{"formula": "Hg₃TeSe₂", "sg": "Pm", "xc": "Stillinger-Weber (force field)", "polycrystalline transverse sound velocity [km/s]": 1.431, "Debye temperature derived from elastic moduli [K]": 154.1}
{"formula": "W2Ru3Ir3", "sg": "Pm", "case": "neutral Ir vacancy (site 2 of 3), 32-atom cell", "xc": "PBEsol", "density of states N(E) averaged over approximately E_F ± 0.4 eV [states/eV per atom]": 0.646}
{"formula": "B₂Al₃N₅", "sg": "Imm2", "xc": "MS-B86bl", "calculated energy band gap [eV]": 3.29}
{"formula": "Ni₃Sn₂Sb₂", "sg": "Cm", "xc": "GAM", "remark": "doubtful: it includes the strain energy of another functional's geometry", "ΔE_f [eV/atom]": -0.15}
{"formula": "SrHN", "sg": "Cmcm", "case": "(001) face, 13.6 Å thick", "xc": "HSE06", "surface energy per unit area [J/m²]": 0.31}
{"formula": "Ta₃Al₂C", "sg": "P4₁32", "xc": "SCAN", "remark": "doubtful: it includes the strain energy of another functional's geometry", "ΔE_f [eV/atom]": -0.48}
{"formula": "CoSiGe", "sg": "P4/nmm", "xc": "LAK", "density of states N(E) averaged over approximately E_F ± 0.4 eV [states/eV per atom]": 0.351}
{"formula": "Pb₅SnSSe₅", "sg": "P1", "case": "neutral S on the Se site (site 3 of 5), 36 atoms per supercell, pure elements as reference", "xc": "PBEsol", "E_form [eV]": 0.00}
{"formula": "Zr₄Au₄AlGa₃", "sg": "P4̄3m", "xc": "r²SCAN", "longitudinal wave velocity of the polycrystalline aggregate [km/s]": 4.657, "polycrystalline transverse sound velocity [km/s]": 2.442, "Debye temperature derived from elastic moduli [K]": 296.8}
{"formula": "TlHBr₂", "sg": "I4/mcm", "case": "(100) face, 14.7 Å thick", "xc": "PBEsol", "EA [eV]": 3.66}
{"formula": "Hf2SnSb3", "sg": "P-4m2", "case": "neutral Sn vacancy, 24-atom cell, from the pure elements", "xc": "HSE06", "remark": "doubtful: it includes the strain energy of another functional's geometry", "E_form [eV]": -0.05}
{"formula": "trirutile MgBi₂O₆", "case": "substitutional Pb impurity at the Bi site, 25% Pb-doped", "xc": "r²SCAN", "largest atomic spin magnetic moment [μB]": 0.112}
{"formula": "InBP₂", "sg": "R3m", "case": "substitutional Ge impurity at the In site (site 2 of 2), 1 out of 8", "xc": "PBEsol", "density of states N(E) averaged over approximately E_F ± 0.4 eV [states/eV per atom]": 0.209}
{"formula": "CrSiTe₃", "sg": "R3̄", "case": "atomically thin sheet, 1-layer", "xc": "LDA", "ionization potential (IP) [eV]": 5.21}
{"formula": "Pb₃CdS₂Se₂", "sg": "R3̄m", "case": "(101̄0) face, 3.6 Å thick", "xc": "N12", "EA [eV]": 3.92}
{"formula": "InAuNiSn", "sg": "C2/m", "case": "(010) face, 4.1 Å thick", "xc": "vdW-DF-cx", "density of states N(E) averaged over approximately E_F ± 0.2 eV [states/eV per atom]": 0.561}
{"formula": "Cs2NaScH6", "sg": "Fm-3m", "case": "neutral H vacancy, 40-atom cell, from the pure elements", "xc": "MACE-MPA-0+D3(BJ) (machine-learned potential)", "E_form [eV]": 0.83}
{"formula": "KCuS", "sg": "Pnma", "case": "substitutional I impurity at the S site, 1 out of 8", "xc": "MS0", "net magnetic moment of the simulation cell (spin only) [μB]": 1, "largest atomic spin magnetic moment [μB]": 0.124}
{"formula": "Hg₅Zn₂Se₂Te₅", "sg": "Cm", "case": "substitutional Cd impurity at the Hg site (site 5 of 5), 1 out of 15", "xc": "r²SCAN", "remark": "doubtful: it includes the strain energy of another functional's geometry", "ΔE_sub [eV]": -0.71}
{"formula": "TaVFe₄", "sg": "F4̄3m", "case": "substitutional Ni impurity at the Fe site, 1 out of 16", "xc": "PBEsol", "remark": "doubtful", "density of states N(E) averaged over approximately E_F ± 0.4 eV [states/eV per atom]": 1.343, "spin polarisation in the vicinity of the Fermi level [%]": -2.81, "net magnetic moment of the simulation cell (spin only) [μB]": 11.86, "largest atomic spin magnetic moment [μB]": 1.178}
{"formula": "Sc₄FeCo₃", "case": "slab cut parallel to the (100) plane, thickness ≈ 9 Å, indexed as {110} in the underlying cubic cell, Ru substituted for the outermost Co", "xc": "PBEsol", "vacuum work function [eV]": 4.25}
{"formula": "Ru₂Ir₃Co₂", "sg": "C2/m", "case": "(100) face, 13.0 Å thick", "xc": "r²SCAN", "density of states N(E) averaged over approximately E_F ± 0.2 eV [states/eV per atom]": 1.072, "spin polarisation in the vicinity of the Fermi level [%]": -16.60, "largest atomic spin magnetic moment [μB]": 2.066}
{"formula": "Ta₂Nb₂Mn", "sg": "I4/mmm", "case": "(110) face, 8.9 Å thick", "xc": "vdW-DF-cx", "density of states N(E) averaged over approximately E_F ± 0.2 eV [states/eV per atom]": 1.100}
{"formula": "ZrNi₅B₂", "sg": "Immm", "case": "(010) face, 15.2 Å thick", "xc": "PBEsol", "surface energy per unit area [J/m²]": 2.74}
{"formula": "MoW₃Os₂Te₈", "sg": "P1", "xc": "mBEEF", "remark": "doubtful: it includes the strain energy of another functional's geometry", "energy relative to the composition-weighted average of Mo₂OsTe₄ and W₂OsTe₄ in their P1̄ forms [meV/atom]": -2.044}
{"formula": "SnSi₂Ge₃", "sg": "Cc", "case": "neutral Sn vacancy, 36 atoms per supercell, pure elements as reference", "xc": "r²SCAN", "remark": "doubtful", "E_form [eV]": 2.85}
{"formula": "CoNi₃Cu₂", "case": "slab cut parallel to the (0001) plane, roughly 12 Å in thickness, outermost Ni sites occupied by Ru", "xc": "PBEsol+DMFT", "largest local d moment surviving at long times in the paramagnet [μB]": 1.311, "maximum instantaneous local moment of a d shell [μB]": 1.721, "mass enhancement m*/m": 2.459}
{"formula": "Zr4ZnGa", "sg": "P4/mcc", "case": "(101) surface, 6.1 Å film", "xc": "r²SCAN+SOC", "vacuum work function [eV]": 3.62}
{"formula": "LaPd4P2", "sg": "P42/mnm", "case": "As substituting for P, 1 in 8", "xc": "PET-OMAD-S (machine-learned potential)", "ΔE_sub [eV]": 0.36}
{"formula": "La₈PtPd₅", "sg": "I4̄", "case": "substitutional Au impurity at the Pd site (site 1 of 2), 1 out of 10", "xc": "r²SCAN", "ΔE_sub [eV]": 0.01}
{"formula": "Mg₂CdS₂Se", "sg": "Cmc2₁", "case": "(100) face, 6.2 Å thick", "xc": "r²SCAN", "surface energy per unit area [J/m²]": 0.62}
{"formula": "MgTe", "sg": "Cmc2₁", "lab value": "MgTe (P63mc): volume = 32.42 Å³/atom (diffraction)", "xc": "r²SCAN", "V/N [Å3/atom]": 33.7}